First-principles data

compound	space group	case	theory	remark	result	lab value
zincblende zinc monoxide	-	+1.6% [111] uniaxial strain, lateral dimensions fixed	rigid-ion Morse (force field)	without LO-TO splitting	top optical phonon 453 cm-1	ZnO (P63mc): highest zone-centre phonon = 552 cm⁻¹ (the silent B1 mode, at 10 K, by inelastic neutron scattering, on a single crystal)
barium ferroniobate	Amm2, orthorhombic	-	rSCAN	-	net moment 0.47 μB/atom	-
m-zirconium(IV) oxide	-	biaxially strained by +2.25% in the (001) plane	PBE	-	volume 12.2 Å³/atom	unstrained ZrO2 (P21/c): volume = 11.72 Å³/atom (diffraction)
ZrHf5C6	C2/m	-	PBE	-	energy of formation -1.00 eV/atom	-
SnGe4SeTe4	Cm	-2% biaxial strain in the (100) plane	rVV10	-	mean electron mass 0.21 m_e	-
BaSrHf2O6	P4/mmm	-	PBE	doubtful	hole mass (harmonic mean over directions) 1.176 m_e	-
Cd1 Hg1 Se2	P3m1, trigonal	-	PBEsol	-	volume 28.7 Å³/atom	-
Co1 Pd1 Ru2 Si8	R3m, rhombohedral	P = 6 GPa	RPBE	-	density of states within about 0.4 eV of the Fermi level 0.345 states/eV per atom	-